Computed values

formula & symmetry & case & expt. & method & result \\
\hline
Ag2In2Te3S & C2 & - & - & DD-RSH-CAM with spin-orbit coupling & computed energy gap 1.2 eV \\
6H-carborundum & - & - & band gap = 3.02 eV (6H) & hybrid DFT (HSE06) & computed energy gap 2.9 eV \\
Sr2ZnN2 & I4/mmm & - & - & DFT (r2SCAN) & dimensionless Fröhlich parameter α (electrons) 1.33; electron Fröhlich polaron binding energy E_pol 61.1 meV; electron large-polaron effective mass 0.481 m_e; Fröhlich αh 2.16; large hole polaron binding energy 103.8 meV; m_pol* (large hole polaron) 2.134 m_e \\
NbMnSi & P-62m & - & - & DFT (r2SCAN) & shear modulus 109 GPa; elastic modulus 267 GPa \\
Sc2Ge3 & Immm & - & - & DFT (r2SCAN) & mass density 5.41 g/cc; signed distance to the hull of all other phases (positive above) 54 meV/atom; E_coh 4.60 eV/atom; DOS at the Fermi level 0.45 per eV per atom \\
ScVO4 (scandium orthovanadate) & P2/c & - & - & a fit to the RPA's screening (on r2SCAN's bands) & inverse screening length 1.48 Å⁻¹ \\
alpha-zinc pyrovanadate & - & - & - & derived from HSE06, and from the study of self-trapping (r2SCAN+rVV10, with the carrier's self-interaction removed), with any spin-orbit correction & computed band gap (including any spin-orbit correction) minus the self-trapped hole level depth 3.41 eV \\
CeCo2Si2 & I4/mmm & - & - & DFT (r2SCAN) & majority-minus-minority spin polarisation of the current 76 %; minimum directional plasma frequency 3.28 eV; maximum directional plasma frequency ωp,max 3.64 eV; ρ × λ 14.0 10⁻¹⁶ Ω m²; ρλ figure of merit along the optimum axis 12.3 10⁻¹⁶ Ω m²; highest ρλ among the transport axes 15.1 10⁻¹⁶ Ω m² \\
CdZnSn2As4 & I-4 & - & - & r2SCAN+rVV10 & net magnetic moment μ 0.0 μB per atom \\
CaLa2O2 & I4/mmm & - & - & DFT (r2SCAN) & shear modulus 19 GPa; elastic modulus 48 GPa \\
Ag5Ga(10-10) surface & P-62m & - & - & r2SCAN+rVV10 & γ_surf 1.2 J/m² \\
ScGeO3 & P-31m & - & - & hybrid DFT (HSE06) & enthalpy of formation -2.6 eV/atom \\
Te5O4F22 & I4_1/a & - & - & r2SCAN+rVV10 & mass density 4.27 g/cc; signed distance to the hull of all other phases (positive above) 8 meV/atom; E_coh 3.41 eV/atom \\
TbNi2GeP(100) surface & I4mm & slab: large & - & RPBE & adsorption energy of CH3 calculated with the RPBE functional 0.35 eV \\
Pb8Sn7TaTe16 & Cm & - & - & hybrid DFT (HSE06) & computed energy gap 0.0 eV \\
Na3BiZn2O6 & C2/m & - & - & DFT (r2SCAN) & enthalpy of formation -1.6 eV/atom \\
Nb3Ru4Zn & P4/mmm & (113) surface & - & DFT (r2SCAN) & work function Φ 4.2 eV \\
Cd2ZnSe3 & Cc & - & - & r2SCAN+rVV10 & shear modulus 18 GPa; elastic modulus 50 GPa \\
Zn12Ti23GeO60 & Cm & - & - & hybrid DFT (HSE06) & computed band gap with SOC 4.45 eV \\
Cu3AuGa4Te8 & P1 & - & - & hybrid DFT (HSE06) & computed band gap with SOC 0.89 eV \\
LuInO3 & P63cm & - & density = 8.3 g/cm³ & hybrid DFT (HSE06) & computed direct band gap 3.60 eV; computed band gap with SOC 3.36 eV; mass density 8.27 g/cc; signed distance to the hull of all other phases (positive above) 25 meV/atom \\
Zn2NCl & Pna21 & - & band gap = 3.21 eV & hybrid DFT (HSE06) & computed energy gap 3.6 eV \\
weberite-type La3NbO7 & Pnma & - & - & DFT (r2SCAN) & enthalpy of formation -3.6 eV/atom \\
Sc6IrO12 & R-3 & - & - & hybrid DFT (HSE06) & computed energy gap 2.1 eV \\